DFT results

At the PBEsol level, KLaSn2Se6 [P4/mmm] shows a volumetric mass density of 5.149 g/cm3, a mean NN distance of 2.842 Å, a cell parameter a of 5.124 Å, a unit-cell parameter c of 10.92 Å and an avg. NN distance at the Sn site (6 neighbors) of 2.716 Å.
At the PBEsol level, YDy₃Ni₄Sb₄ (yttrium dysprosium nickel antimonide) [P4̄3m] (at a pressure of 12 GPa) shows a cell parameter a of 6.065 Å, a volumetric mass density of 9.662 g/cm3, a mean NN distance of 2.625 Å and an avg. NN distance at the Dy site (4 neighbors) of 2.625 Å.
According to r²SCAN, AgLuO₂ (silver lutetium oxide) [I4₁/amd] has a heat of formation of -2.36 eV/atom.
At the LDA level, intermetallic MoFeNi₂ [Pmmm] shows a magnetic moment per atom of 0.00 Bohr magnetons per atom.
According to r2SCAN+rVV10, VSSe [P3m1] has a spin polarisation near the Fermi level of 24.36 %.
At the PBE0@PBE level, Zn₃SSe₂ [I4̄m2] (uniaxially strained by -1% along [001]) shows a calculated min. direct gap of 3.350 eV.
According to r²SCAN, W2Ru [P-3m1] (remark: without LO-TO splitting) has a highest-frequency Γ mode without LO–TO splitting of 181 cm-1.
At the PET-MAD-S 1.6 (machine-learned potential) level, rock-salt gallium arsenide shows a Debye temperature (elastic) of 294.9 K. Measurements on GaAs (phase not stated) find a Debye temperature of 342 K (80 K, calorimetric).
At the r2SCAN+D3(BJ) level, Ga₃AlN₄ (gallium aluminum nitride) [P4̄3m] (ε_biax = +2% in the (001) plane) shows a ΔE vs. the undeformed cell of 6.874 meV/atom and an average in-plane normal stress (+ tensile, − compressive) of 5.064 GPa.
At the SevenNet-l3i5 (machine-learned potential) level, Ca₄ZrO₆ (calcium zirconium oxide) [R3̄c] shows a cell volume per atom of 14.2 Å³/atom.
At the PBE+D3 level, SnGe (tin germanide) [R3m] (biaxially strained by +1.6% in the (0001) plane, cell otherwise fixed) shows a density of states N(E) averaged over approximately EF ± 0.2 eV of 0.120 states/eV per atom, a ΔE vs. the undeformed cell of 4.633 meV/atom and an average in-plane normal stress (+ tensile, − compressive) of 1.513 GPa.
According to r²SCAN, Mn2Ge2O7 [C2/m] has a magnetic moment per atom of 0.73 Bohr magnetons per atom.
At the LDA level, a free-standing 2D crystal of gallium antimonide shows a density of states N(E) averaged over approximately EF ± 0.2 eV of 0.401 states/eV per atom.
According to PET-OMat-S (machine-learned potential), hcp iridium [P6₃/mmc] (at a pressure of 5 GPa) has a cell volume per atom of 14.4 Å³/atom. As measured, Ir (Fm-3m) at ambient pressure has a volume of 14.15 Å³/atom (diffraction).
According to PBEsol, Ti4Si3Ge [P2/m] has a heat of formation of -0.59 eV/atom.
At the revTPSS level, HfSnO4 [Pmn21] (at 20 GPa) shows a cell volume per atom of 11.3 Å³/atom.
At the PBEsol level, Fe₄STe₃ [Pmm2] (ε_biax = +2% in the (100) plane) (remark: doubtful) shows a magnetic moment per atom of 0.57 Bohr magnetons per atom.
According to PET-OMat-S (machine-learned potential), Ni₂PCl [P4̄m2] has a K0 of 78 GPa.
At the PBEsol level, Cu₄SbAs [P4mm] (uniaxially strained by +1% along [100]) shows a cell volume per atom of 14.9 Å³/atom.
According to PBE, CsLiCaF4 [P4/mmm] has a volumetric mass density of 2.893 g/cm3, a mean NN distance of 2.379 Å, a cell parameter a of 4.363 Å, a unit-cell parameter c of 7.717 Å and an avg. NN distance at the Ca site (6 neighbors) of 2.192 Å.
According to PBEsol, Co₂GeSi [P2₁] (ε_biax = +1% in the (001) plane) has a longest Si bond length in the first coordination shell of 2.814 Å and a lattice strain Δd/d0 of the (001) planes of -0.845 %.
At the HSE06@PBE level, LuAl3O6 [R3] shows a calculated band-gap energy of 6.81 eV.
According to PBE+D3(BJ), TaZrTe₄ (tantalum zirconium telluride) [P2/m] has a volumetric mass density of 8.120 g/cm3, a mean NN distance of 2.817 Å, a cell parameter a of 6.502 Å, a lattice parameter b of 3.751 Å, a unit-cell parameter c of 6.562 Å and an angle between the a and c axes of the conventional cell of 90.11 °.
According to MS2, Ge₄TeSe₃ [R3m] has a cell volume per atom of 23.2 Å³/atom.
At the LDA level, Ba₂TiTaO₆ (barium titanium tantalum oxide) [P4/mmm] (remark: doubtful: it includes the strain energy of another functional's geometry) shows a heat of formation of -3.44 eV/atom.
According to r²SCAN, Pb2SeTe [P4/mmm] has a cell volume per atom of 32.3 Å³/atom.
According to PBEsol, GeSi₃ [P3m1] has a cell volume per atom of 20.6 Å³/atom.
According to PET-OMat-S+D3(BJ) (machine-learned potential), Ga4Te2SeS [P3m1] has a cell volume per atom of 26.5 Å³/atom.
At the PBE+U level, SrPbTi₂O₆ (strontium lead titanium oxide) [I4̄2m] (remark: doubtful) shows a CBM effective mass of 0.79 mₑ.
According to GFN1-xTB (tight binding), SiSn [P6₃mc] has a relative energy vs. the P3̄m1 polymorph of 119.0 meV/atom.
According to PBE+rVV10L, Ta₃TiB₄ (tantalum titanium boride) [Pm3̄m] has a density of states N(E) averaged over approximately EF ± 0.2 eV of 0.234 states/eV per atom.
At the PBE level, AgAuSb (silver gold antimonide) [P4/nmm] shows a density of states N(E) averaged over approximately EF ± 0.4 eV of 0.358 states/eV per atom.